First-principles data

InBNSb in P3m1 / PET-OMAD-S (machine-learned potential) / V/N: 17.0 A^3/atom
Ag₂FeNi₃O₈ in R3̄m / GGA-PBEsol / V/N: 10.4 A^3/atom
RuNiSi2 in P21 / r2SCAN meta-GGA / V/N: 12.0 A^3/atom
Ge₂SeS₃ in Cm / PBE+D3(BJ) / V/N: 26.1 A^3/atom
Cd2SSe in R3m / GGA-PBEsol / V/N: 26.3 A^3/atom
1T-hafnium(IV) sulfide in P3̄m1 / PBE+D3(BJ) / V/N: 21.5 A^3/atom
PdSn₄ in Ccce / PET-OMAD-S (machine-learned potential) / V/N: 23.5 A^3/atom [lab value: volume = 23.55 Å³/atom (diffraction)]
Pd₄Se₄TeS₃ in P1 / GGA-PBEsol / V/N: 20.9 A^3/atom
VWMoSi₆ in Fmm2 / SevenNet-l3i5 (machine-learned potential) / V/N: 13.4 A^3/atom
TiTaO₄ in Cmmm / optB88-vdW / V/N: 11.3 A^3/atom
In₄Ga₂AsP₂Sb₃ in P1 / GGA-PBEsol / V/N: 28.1 A^3/atom
W₃S₄Se₂ in Cm / r2SCAN+D3(BJ) / V/N: 18.8 A^3/atom
BaLa₂Cl₈ in C2/m / GGA-PBEsol / V/N: 26.1 A^3/atom
Ta2BP in R-3m / r2SCAN+rVV10 / V/N: 14.0 A^3/atom
In4Ga2As5P in Cm / r2SCAN meta-GGA / V/N: 26.0 A^3/atom
AlIn3Sb2Bi2 in Fmm2 / PBE+D3(BJ) / V/N: 27.6 A^3/atom
ScHfZr₃AlN₂ in P3m1 / SevenNet-l3i5 (machine-learned potential) / V/N: 17.0 A^3/atom
InAlN₂ in I4̄2d / DFT-LDA / V/N: 12.4 A^3/atom
tetragonal gamma-lithium aluminium oxide / rigid-ion Morse (force field) / V/N: 10.0 A^3/atom [lab value: volume = 10.43 Å³/atom (345 K, diffraction)]
beta-carborundum / PET-MAD-S 1.6 (machine-learned potential) / V/N: 10.3 A^3/atom [lab value: volume = 10.35 Å³/atom (diffraction)]
Li₄Br₃Cl in Pm3̄m / GGA-PBEsol / V/N: 19.0 A^3/atom
MgZnCd₆S₃Se₅ in Cm / GGA-PBE / V/N: 27.2 A^3/atom
Cs₂PdI₂F₄ in C2/m / GGA-PBE / V/N: 31.8 A^3/atom
Ti4Ni3PtSi4 in P-43m / GGA-PBE / V/N: 15.1 A^3/atom
SiTe2 in I-42d / SevenNet-l3i5 (machine-learned potential) / V/N: 35.9 A^3/atom
KNbO₃ (potassium metaniobate) in Pm3̄m / r2SCAN meta-GGA / V/N: 12.8 A^3/atom [lab value: KNbO3 (P4mm): volume = 12.98 Å³/atom (diffraction)]
WMo₄C₅ in Amm2 / MACE-MPA-0 (machine-learned potential) / V/N: 10.3 A^3/atom
HfZrC₂ in R3̄m / GGA-PBEsol / V/N: 12.5 A^3/atom
Ta2W2CN3 in P3m1 / GGA-PBEsol / V/N: 10.4 A^3/atom
ZrHf₃O₈ in Cmmm / r2SCAN meta-GGA / V/N: 12.6 A^3/atom
TiAl₂N₃ in Pmmn / MEAM (force field) / V/N: 9.1 A^3/atom
Ti₄MoW₃C₄N₄ in P3m1 / MACE-MPA-0 (machine-learned potential) / V/N: 10.1 A^3/atom